Formula, Symmetry, Case, expt., Method, Remark, Result
aluminium arsenide (AlAs), -, -2.4% uniaxial strain along [001], unstrained AlAs (F-43m): band gap 2.16 eV, PBE+D3(BJ), -, calculated energy band gap 1.41 eV
CrTiMoN₃, "P3m1, #156", -, -, PET-OMat-S (machine-learned potential), -, lowest q = 0 optical phonon frequency ν_opt (minus sign if imaginary) 71.73 cm⁻¹
Cr3Nb2WN6, Cmmm, -, -, PBE, doubtful: it includes the strain energy of another functional's geometry, formation enthalpy -0.52 eV/atom
TaO2Br, P4/mmm, -, -, PBEsol, -, atomic volume 19.5 Å³/atom
molybdenum diarsenide (MoAs₂), "C2/m, #12", started as C2/m, -, PBEsol, -, "near-Fermi-level density of states (DOS, window half-width ≈ 0.2 eV) 0.349 states/eV per atom"
CoFe, P4/mmm, on the lattice of CoPt, unstrained CoFe (Pm-3m): saturation moment per atom 2.5 μB (0 K), PBE, -, magnetic moment 2.22 Bohr magnetons per atom
ErCd, "Pm3̄m, #221", -, "a = 3.685 Å (CsCl type, 298 K)", LDA, -, calculated density 9.624 g cm⁻³; mean distance to the closest neighbouring atom 3.153 angstrom; length of lattice vector a 3.641 angstrom; average distance from the Er site to its 8 nearest neighbors 3.153 angstrom
SnGeSi8C10, Pm, -, -, GLLB-SC, -, electron band mass 0.34 m_0
β-SnF2, P212121, -, volume 18.11 Å³/atom (diffraction), PBEsol, -, atomic volume 17.5 Å³/atom
2H-carborundum, "P6₃mc, #186", -, -, PBEsol, -, lowest q = 0 optical phonon frequency ν_opt (minus sign if imaginary) 252.2 cm⁻¹
Sc₂YN₃, "P3̄m1, #164", -, -, PBE, -, calculated density 4.857 g cm⁻³; mean distance to the closest neighbouring atom 2.318 angstrom; length of lattice vector a 3.290 angstrom; c lattice constant 16.11 angstrom; average distance from the Y site to its 6 nearest neighbors 2.389 angstrom
copper aluminium ditelluride (CuAlTe₂), "P3m1, #156", -, -, LDA, -, atomic volume 26.8 Å³/atom
TaSi₃C₂Ge₂, "P3m1, #156", -, -, PBEsol, -, "near-Fermi-level density of states (DOS, window half-width ≈ 0.2 eV) 0.428 states/eV per atom"
Cs₅RbCl₆, "P2/m, #10", -, -, WC, -, "calculated direct gap Eg,dir 5.320 eV"
CsCl-type nickel monoaluminide, -, -0.8% uniaxial strain along [001], unstrained NiAl (Pm-3m): density 5.88 g/cm³, PBE, -, calculated density 5.885 g cm⁻³; mean distance to the closest neighbouring atom 2.504 angstrom; minimum first-shell coordination distance d_min of Ni 2.504 angstrom; distance from nickel to the furthest atom in its first coordination sphere 2.504 angstrom; mean transverse strain ε_trans 0.335 %
WCr₂Si₆, "C222, #21", -, -, PBEsol, -, atomic volume 12.3 Å³/atom
GeSc₂Te₄, -, two-dimensional (2D) nanosheet, -, PBEsol, -, work function 4.89 eV
ordered Sn₀.₂₅Si₀.₇₅, "R3, #146", -, -, r2SCAN+rVV10, doubtful: it includes the strain energy of another functional's geometry, formation enthalpy 0.12 eV/atom
zirconium chloride (ZrCl₄), "P2/c, #13", +1.2% biaxial strain in the (010) plane, -, PBE+D3(BJ), -, lowest q = 0 optical phonon frequency ν_opt (minus sign if imaginary) 39.71 cm⁻¹; mean clamped-ion dielectric constant 3.322; static refractive index n(0) averaged over directions 1.823
Hf₂ZrTiN₄, "Cm, #8", "+3% biaxial strain in the (001) plane, other dimensions held", -, LDA, -, "near-Fermi-level density of states (DOS, window half-width ≈ 0.2 eV) 0.390 states/eV per atom; E_strained − E_unstrained 39.73 meV/atom; average in-plane stress (tensile positive) 18.43 GPa"
InAlSn2O6, R3, -0.5% biaxial strain in the (0001) plane, -, PBEsol, -, (0001) out-of-plane strain 0.532 %
PtAgCuAl, "Pmmm, #47", -1.6% uniaxial strain along [010], -, PBEsol, -, "near-Fermi-level density of states (DOS, window half-width ≈ 0.2 eV) 0.393 states/eV per atom; mean Fermi speed 6.758 10⁵ m/s; E_strained − E_unstrained 0.717 meV/atom; uniaxial stress (tension positive) -0.967 GPa"
wurtzite magnesium monoxide, -, -, MgO (Fm-3m): band gap 7.8 eV, HSE06, -, "calculated direct gap Eg,dir 4.997 eV"
Ag₄FCl₃, "P4/mmm, #123", -0.5% biaxial strain in the (110) plane, -, PBEsol, -, atomic volume 18.8 Å³/atom
Y₂ScGaN₄, "Cm, #8", on the lattice of Y2ScInN4, -, HSEsol, "doubtful: a control may not isolate what it is meant to, or may not be quite as described", "calculated direct gap Eg,dir 2.472 eV"
YNbSe2Te2, P-6m2, at 6 GPa, -, optB88-vdW, -, "near-Fermi-level density of states (DOS, window half-width ≈ 0.2 eV) 0.930 states/eV per atom"
CdHgS2, P-4m2, -, -, PBE, -, "elastic stiffness c33 62.52 GPa; elastic stiffness c44 24.16 GPa; Poisson's ratio νH in the Hill approximation 0.354; speed of sound (longitudinal, polycrystalline) 3.532 km s⁻¹; polycrystalline shear wave velocity 1.677 km s⁻¹; θD from the mean sound velocity 187.6 K"
NaBiSSe, "I4₁md, #109", -1% biaxial strain in the (110) plane, -, PBE, -, hole effective mass (harmonic mean over directions) 0.148 m_0; E_strained − E_unstrained 1.182 meV/atom; average in-plane stress (tensile positive) -0.667 GPa
Zr₂CIn MAX phase, -, -, -, PW91, -, "near-Fermi-level density of states (DOS, window half-width ≈ 0.2 eV) 0.296 states/eV per atom"
Ga₅InN₆, "P3̄m1, #164", on the lattice of Sc5InN6, -, LDA, -, mean distance to the closest neighbouring atom 2.216 angstrom; average distance from the Ga site to its 6 nearest neighbors 2.209 angstrom
MgGaAlSe₄, "I4̄, #82", at 1 GPa, -, r²SCAN, -, change in cell volume -2.475 %
Ta₄MoC₅, "R3̄m, #166", -, -, PBEsol, -, calculated density 13.52 g cm⁻³; mean distance to the closest neighbouring atom 2.207 angstrom; length of lattice vector a 3.130 angstrom; c lattice constant 38.23 angstrom; average distance from the Mo site to its 6 nearest neighbors 2.194 angstrom